DFT results

Within r2SCAN, Zn₃₆Nd₆Ba₁₁Na (Imm2) is found to have a formation enthalpy of -0.28 eV atom⁻¹.
Lu₂Tl₃Br₉ (P-3m1) was studied in PBE, where its calculated smallest direct gap equals 3.55 eV.
As measured, Ir3Ta (Pm-3m) has a volume of 14.70 Å³/atom (diffraction). Within PBE, Ir₃Ta (P6₃/mmc) is found to have a V/N of 15.1 Å³ per atom.
PbFCl-type CaBrF (P4/nmm) was studied in r2SCAN, where its volumetric mass density equals 3.73 g cm⁻³ and its energy relative to the most stable decomposition products equals -24 meV/atom.
RhMnSi (P-62m) was studied in r2SCAN, where its largest atomic magnetic moment equals 3.77 Bohr magnetons, its magnetization equals 1.12 T, its modulus of the electron spin polarization P(EF) equals 21 % and its energy gain of the FM state over the most stable alternative spin configuration equals 110 meV per magnetic atom.
InSc₂KTe₄ (C2/m) was studied in HSEsol, where its calculated smallest direct gap equals 1.17 eV, its volumetric mass density equals 5.12 g cm⁻³ and its energy relative to the most stable decomposition products equals 14 meV/atom.
Mg₃PoSe₂ (P6₃/mmc) was studied in HSE06, where its calculated smallest direct gap equals 1.13 eV.
FeKCl₄ (I4₁/a) was studied in r2SCAN+rVV10, where its largest atomic magnetic moment equals 3.80 Bohr magnetons, its magnetization equals 0.00 T and its energy gain of the FM state over the most stable alternative spin configuration equals -3 meV per magnetic atom.
Within r2SCAN, U₄CPO₂ (C2/m) is found to have a calculated band gap Eg of 0.00 eV.
K2Y2FeO5 (P1) was studied in r2SCAN+U, where its V/N equals 15.3 Å³ per atom.
Within r2SCAN+U, V₂Sc₂O₇ (Fd-3m) is found to have a formation enthalpy of -3.09 eV atom⁻¹.
Within AFQMC on cohesion (against r2SCAN+rVV10), vacancy-ordered double perovskite Cs₂TeBr₆ is found to have a ΔE_coh (AFQMC − DFT) of -0.07 eV atom⁻¹.
Bi₂CdBa (I4/mmm) was studied in r2SCAN, where its V/N equals 34.4 Å³ per atom.
Within r2SCAN+rVV10, ScGeF₅ (Ama2) is found to have a shear modulus of 23.3 GPa and an E of 57.1 GPa.
TiThGeO₆ (Cm) was studied in r2SCAN, where its V/N equals 12.7 Å³ per atom.
MnScO₅As (C2/c) was studied in a test of r2SCAN+U's magnetic order (no splitting calculated), where its average altermagnetic splitting ⟨ΔE⟩ from HSE06 equals 0.000 eV.
TaHoBa₂O₆ (I4/m) was studied in r2SCAN, where its V/N equals 15.0 Å³ per atom.
vacancy-ordered double perovskite Rb2SnBr6 (Fm-3m) was studied in vdW-DF3-opt2, where its volumetric mass density equals 4.31 g cm⁻³ and its energy relative to the most stable decomposition products equals -84 meV/atom.
BeCo₃P₂ (P2₁) (spin-unpolarized) was studied in r2SCAN, where its V/N equals 9.9 Å³ per atom.
Nb₄CuC₂S₄ (P3m1) was studied in r2SCAN+rVV10, where its exfoliation energy per unit area equals 25.3 meV Å⁻², its ionisation energy of a free-standing layer equals 5.90 eV, its 2D magnetization M2D of a freestanding layer equals 0 μB per nm², its calculated bandgap difference ΔEg (isolated layer minus bulk crystal) equals 0.00 eV and its vacuum level offset ΔE_vac between the two sides of an isolated layer equals 0.01 eV.
Within r2SCAN+U, FeP₂O₄F₄ (C2) is found to have a formation enthalpy of -2.52 eV atom⁻¹.
Within RPBE, NiTa₂Si₂ (Immm) (compare: mixture) is found to have a volume V from the Hammer–Hansen–Nørskov functional (RPBE) of 14.45 Å³ per atom and a ΔEf (RPBE) of -0.632 eV atom⁻¹.
Within PBEsol, harmonic, Ac3Pt4Ge4 (C2/m) is found to have a lowest non-acoustic phonon frequency at Γ using the PBEsol functional (negative values denote imaginary modes) of 36 cm-1, a PBEsol wavenumber of the highest mode at q = 0 with no LO-TO correction of 220 cm-1, a min ωph(q) over cell-doubling q (PBEsol, < 0 if imaginary) of -41 cm-1, a GGA-PBEsol frequency of the leading phonon instability (negative, 0 if absent) of -41 cm-1 and an upper edge of the PBEsol phonon spectrum of 224 cm-1.
Within r2SCAN+rVV10, Cr₂Rb₉P₄H₅ (C2/m) is found to have a net spin moment of 0.00 Bohr magnetons per atom.